Task: estimate the DFT-LDA result for trigonal GaAlNAs [P3m1, No. 156].
Answer: density of states within about 0.2 eV of the Fermi level 0.083 states/eV per atom

Q: What does PET-OMat-S (machine-learned potential) give for KTiPCl [R3m] (-1.5% uniaxial strain along [0001])?
A: The volume is 23.2 Å³ per atom.

Task: estimate the r2SCAN meta-GGA result for orthorhombic VPt2Si3 [Pmc2_1, No. 26] (biaxially strained by +1.2% in the (001) plane).
Answer: lattice constant a 3.516 Å, lattice constant b 9.203 Å, lattice constant c 5.388 Å, density 10.01 g/cm³, mean distance to the nearest neighbour 2.438 Å and shortest distance from Si to its first shell of neighbours 2.385 Å

Task: estimate the DFT (PBEsol) result for hexagonal NbCrSe2 [P-6m2, No. 187] (biaxially strained by -2% in the (10-10) plane) (remark: not the ground state).
Answer: volume 19.8 Å³ per atom

Q: What does DFT (PBE) give for monoclinic Mo2S3 [P2_1/m, No. 11] (biaxially strained by +2.4% in the (100) plane)?
A: The lattice constant a is 6.082 Å, the lattice constant b is 3.283 Å, the lattice constant c is 8.878 Å, the density is 5.554 g/cm³, the mean distance to the nearest neighbour is 2.393 Å and the shortest distance from Mo to its first shell of neighbours is 2.332 Å.
In experiments on unstrained Mo2S3 (monoclinic, P21/m), the density is 5.91 g/cm³.

Task: estimate the r2SCAN meta-GGA result for Mg2HgZnO4 [P4mm] (remark: without LO-TO splitting).
Answer: highest zone-center phonon frequency 582 cm⁻¹

Task: estimate the MACE-MPA-0 (machine-learned potential) result for hexagonal RhTe [P6_3/mmc, No. 194].
Answer: volume 20.6 Å³ per atom
Experimentally, RhTe (P63/mmc) has a volume of 19.51 Å³/atom (diffraction).

Q: What does MACE-MPA-0 (machine-learned potential) give for tetragonal YNi2B2C [I4/mmm, No. 139] (uniaxial strain ∥ [001]: -1%)?
A: The energy relative to the unstrained cell is 0.708 meV/atom and the uniaxial stress, positive in tension is -2.093 GPa.

Q: What does MACE-MPA-0 (machine-learned potential) give for orthorhombic CoAu2Ag [Pmm2, No. 25] (remark: without LO-TO splitting)?
A: The highest zone-center phonon frequency is 168 cm⁻¹.

Task: estimate the DFT-LDA result for trigonal MgAl2 [P-3m1, No. 164] (in the CdAl2 lattice).
Answer: computed band gap 0.00 eV

Task: estimate the HSE06@PBE result for monoclinic Mg2GeSiN4 [Pc, No. 7] (uniaxial strain ∥ [100]: +1%).
Answer: computed smallest direct gap 5.149 eV

Q: What does revPBE give for monoclinic YSc4In3N8 [Pm, No. 6] (biaxially strained by -2% in the (001) plane)?
A: The hole mass (harmonic mean over directions) is 0.590 m_e.